Calculated properties

| Crystal | Symmetry | Case | Functional | Remark | Result | experiment |
|---|---|---|---|---|---|---|
| IrSi3P3 | Cm | - | r²SCAN | - | net moment 0.00 μB/atom | - |
| U$_{2}$TaC$_{3}$ | R$\bar{3}$m, No. 166 | - | PBEsol with Hubbard-I f levels | - | calculated gap in the Hubbard-I limit, where it is zero or a 4f level sets it 0.0 eV | - |
| alpha-iron oxyhydroxide | - | - | r²SCAN+rVV10 | - | volume 8.5 Å³/atom | volume = 8.55 Å³/atom (298 K, diffraction) |
| Mn(NH$_{2}$)$_{2}$ | C2/c, No. 15 | - | r²SCAN+rVV10 | - | net moment 0.00 μB/atom | - |
| Cs4Al6O11 | C2/m | - | r²SCAN | - | volume 16.9 Å³/atom | - |
| BaBr6 | I4/mcm | - | r²SCAN | - | density 3.86 g/cm³; cohesive energy 2.48 eV/atom | - |
| tetragonal HoCu₂Ge₂ | I4/mmm, tetragonal | - | r²SCAN | - | density 8.81 g/cm³; energy above competing phases -33 meV/atom; states at Fermi level 0.21 per eV per atom | - |
| Ba$_{3}$Mn$_{9}$Sb$_{2}$As$_{6}$ | I$\bar{4}$m2, No. 119 | - | r²SCAN+rVV10 | - | density 5.68 g/cm³; energy above competing phases 29 meV/atom; cohesive energy 3.86 eV/atom | - |
| Ba2BiFeO6 | Fm-3m | double counting: following, kelvin: 600 | PBEsol+DMFT at 600 K | - | magnetic ions' share of the states at the poorer edge of the gap by DMFT, taken as 0 if there is no gap or a wide band sets it 0.0 % | - |
| Co(ClO2)(ClO4)Cl | P-1 | - | r²SCAN+U | the magnetic order is undecided | largest atomic moment 2.64 μB; magnetisation 0.07 T; lead of parallel spins over the best other order -31 meV per magnetic atom | - |
| BaLaNiCoO$_{6}$ | R$\bar{3}$, No. 148 | - | r²SCAN+U | - | volume 12.2 Å³/atom | - |
| Cs$_{2}$GeBr$_{6}$ | Fm$\bar{3}$m, No. 225 | - | r²SCAN+rVV10 | - | energy of formation -1.31 eV/atom | - |
| Lu3O4Cl | Cmcm | - | r²SCAN | - | volume 16.1 Å³/atom | - |
| RhPS | Pca2$_{1}$, No. 29 | - | GGA-PBE | - | density 6.00 g/cm³; energy above competing phases -186 meV/atom; cohesive energy 4.84 eV/atom | RhPS (pyrite type): density = 6.14 g/cm³ (298 K, X-ray density) |
| Sc$_{4}$Ir$_{7}$Sn$_{6}$ | Im$\bar{3}$m, No. 229 | - | GGA-PBE | - | density 11.69 g/cm³; energy above competing phases 13 meV/atom; cohesive energy 5.72 eV/atom; states at Fermi level 0.42 per eV per atom | - |
| K2CdSnTe4 | I-42m | - | r²SCAN | - | density 4.84 g/cm³; energy above competing phases -20 meV/atom; cohesive energy 2.68 eV/atom | - |
| fluorosulfuryl azide | Cc, No. 9 | - | r²SCAN+D4 | - | volume 14.0 Å³/atom | - |
| LiBeGeO$_{3}$ | P$\bar{1}$, No. 2 | - | HSE | - | calculated least direct gap 5.51 eV; density 3.44 g/cm³; energy above competing phases 36 meV/atom | - |
| ZrSnSe$_{3}$ | Pnma, No. 62 | - | HSE | - | calculated least direct gap 1.19 eV | band gap = 1.07 eV (orthorhombic needle-like phase, powder, diffuse reflectance) |
| Rb$_{4}$AgAu$_{3}$ | Im$\bar{3}$m, No. 229 | - | HSE | - | calculated band gap 0.00 eV | - |
| NaFe$_{2}$O$_{4}$ | P2/m, No. 10 | - | r²SCAN | - | energy of formation -1.60 eV/atom | - |
| weberite (Na$_{2}$MgAlF$_{7}$) | - | - | r²SCAN | - | volume 11.6 Å³/atom | volume = 11.67 Å³/atom (133 K, diffraction) |
| vacancy-ordered double perovskite cesium tellurium chloride | - | - | r²SCAN+rVV10 | - | energy of formation -1.61 eV/atom | - |
| Y$_{2}$SnSe$_{5}$ | C2/m, No. 12 | - | r²SCAN+rVV10 | - | volume 29.0 Å³/atom | - |
| BiHgSe2Br | C2/m | - | r²SCAN+rVV10 | - | volume 27.5 Å³/atom | - |
| LuTa3N4 | P63/mmc | - | r²SCAN | - | energy of formation -1.49 eV/atom | - |
| Pr$_{5}$Th$_{3}$S$_{6}$ | R$\bar{3}$m, No. 166 | - | r²SCAN+rVV10 | - | volume 26.6 Å³/atom | - |
| VCrP | Pnma, No. 62 | - | GGA-PBE | - | volume 12.1 Å³/atom | - |
| Zr6RuRhCu | I4cm | - | r²SCAN | - | volume 19.5 Å³/atom | - |
| Cs$_{3}$Sn$_{2}$Br$_{7}$ | I4/mmm, No. 139 | - | HSEsol | - | net moment 0.00 μB/atom | - |
| Na$_{2}$CuTaSe$_{4}$ | Pma2, No. 28 | - | HSE | - | calculated band gap 3.02 eV | - |
| Ba2AuBi | Fm-3m | - | HSE | - | calculated band gap 0.77 eV | - |